Calculated properties

When InNaPbPt (space group No. 216) is calculated with PBEsol, the atomic volume is 20.3 A^3/atom.
When O$_5$SiZn$_3$ (space group No. 129) (-1% isotropic strain within the (001) plane) is calculated with rigid-ion Morse (force field), the atomic volume is 10.3 A^3/atom.
We ran SevenNet-0 (machine-learned potential) on Hf2TiSiO8 (space group I-4m2) and found that its atomic volume is 11.7 A^3/atom.
We ran PBE on CaFeO$_2$ (space group No. 65) (remark: not the ground state) and found that its atomic volume is 12.0 A^3/atom. In experiments on CaFeO2 (P4/mmm), the volume is 12.69 Å³/atom (diffraction).
When GeSi$_2$Sn (space group No. 115) is calculated with GFN1-xTB (tight binding), the atomic volume is 24.9 A^3/atom.
We ran PBE on AgLaNi (space group No. 187) and found that its atomic volume is 22.5 A^3/atom.
When wurtzite AlAs (space group P63mc) is calculated with r2SCAN, the atomic volume is 22.9 A^3/atom. Experiment gives AlAs (F-43m) a volume of 22.67 Å³/atom (diffraction).
When S$_4$SnTi (space group No. 164) is calculated with rev-vdW-DF2, the atomic volume is 21.0 A^3/atom.
When LaNi$_3$ (space group No. 166) (+1% strain applied along the [1-100] axis) is calculated with PBEsol, the atomic volume is 14.7 A^3/atom. When unstrained LaNi3 (R-3m) is measured, the volume is 15.56 Å³/atom (diffraction).
We ran PBE on L10 FePt (space group P4/mmm) (+0.5% biaxial strain in the (001) plane) and found that its atomic volume is 14.1 A^3/atom. When unstrained FePt (P4/mmm) is measured, the volume is 13.80 Å³/atom (diffraction).
When MgCdPb2O4 (space group P4mm) (at 6 GPa) is calculated with rev-vdW-DF2, the atomic volume is 15.2 A^3/atom.
We ran PBEsol on Mg3CdZn4O8 (space group Pm) (-1% uniaxial strain along [001]) and found that its atomic volume is 12.3 A^3/atom.
When SnTe$_8$W (space group No. 89) is calculated with PET-OMat-S (machine-learned potential), the atomic volume is 34.5 A^3/atom.
We ran PBEsol on LaBN2 (space group P-1) and found that its atomic volume is 12.4 A^3/atom. In the lab, it shows a volume of 12.64 Å³/atom (diffraction).
When HfMoNi (space group No. 74) (-1.5% isotropic strain within the (001) plane) is calculated with SevenNet-0 (machine-learned potential), the atomic volume is 16.0 A^3/atom.
When AlB2-type niobium diboride (space group No. 191) (at p = 2.5 GPa) is calculated with SevenNet-0 (machine-learned potential), the atomic volume is 9.3 A^3/atom.
We ran PET-OMat-S+D3(BJ) (machine-learned potential) on HgZn7Te8 (space group Pm) (-1.5% biaxial strain in the (010) plane) and found that its atomic volume is 28.5 A^3/atom.
When In2Ga6Se5S3 (space group P3m1) (-1.5% biaxial strain in the (0001) plane) is calculated with r2SCAN+D3(BJ), the atomic volume is 23.9 A^3/atom.
When Al$_2$Co$_3$Cu$_3$ (space group No. 69) is calculated with PBEsol, the atomic volume is 11.3 A^3/atom.
We ran PBEsol on In2SbBi (space group R3m) (-0.8% biaxial strain in the (0001) plane) and found that its atomic volume is 35.9 A^3/atom.
We ran PBEsol on AlN$_4$Sc$_2$Y (space group No. 8) (+1% isotropic strain within the (001) plane) and found that its atomic volume is 11.5 A^3/atom.
When Co$_2$Fe$_4$NiPt (space group No. 12) (+2% isotropic strain within the (001) plane) is calculated with PET-OMat-S (machine-learned potential), the atomic volume is 12.3 A^3/atom.
We ran PBE on Co$_3$Mg$_2$O$_5$ (space group No. 119) (at p = 12 GPa) and found that its atomic volume is 10.9 A^3/atom.
We ran MACE-MPA-0 (machine-learned potential) on CrGeMnP (space group No. 8) (-2% strain applied along the [100] axis) (remark: doubtful: it relaxed to a cell whose proportions differ from the given one's by over 8%) and found that its atomic volume is 12.8 A^3/atom.
When Ca$_3$Se$_4$Zn (space group No. 221) is calculated with r2SCAN, the atomic volume is 24.7 A^3/atom.
When BiNb (space group No. 109) (-1.6% isotropic strain within the (001) plane) is calculated with LDA, the atomic volume is 22.1 A^3/atom.
We ran PET-MAD-S 1.6 (machine-learned potential) on tetragonal BaCu$_2$S$_2$ (-2% strain applied along the [100] axis) and found that its atomic volume is 18.8 A^3/atom. When unstrained BaCu2S2 (Pnma) is measured, the volume is 19.67 Å³/atom (diffraction).
We ran PBE on GeSnTe$_2$ (space group No. 12) (-0.75% isotropic strain within the (100) plane) and found that its atomic volume is 29.9 A^3/atom.
When MoWSe4 (space group P-3m1) (+2.4% uniaxial strain along [11-20]) is calculated with PBE+D3(BJ), the atomic volume is 20.1 A^3/atom.
When Li$_2$O$_4$PbTi (space group No. 119) (at p = 4 GPa) is calculated with PBE, the atomic volume is 12.3 A^3/atom.
When R8 elemental silicon (space group No. 148) (+2% isotropic strain within the (0001) plane) is calculated with PBE, the atomic volume is 18.7 A^3/atom. In experiments on unstrained Si (Fd-3m), the volume is 20.02 Å³/atom (300 K, diffraction).
We ran MACE-MPA-0 (machine-learned potential) on MnP-type nickel monosilicide (space group No. 62) and found that its atomic volume is 12.1 A^3/atom. Measurements on it find a volume of 12.09 Å³/atom (diffraction).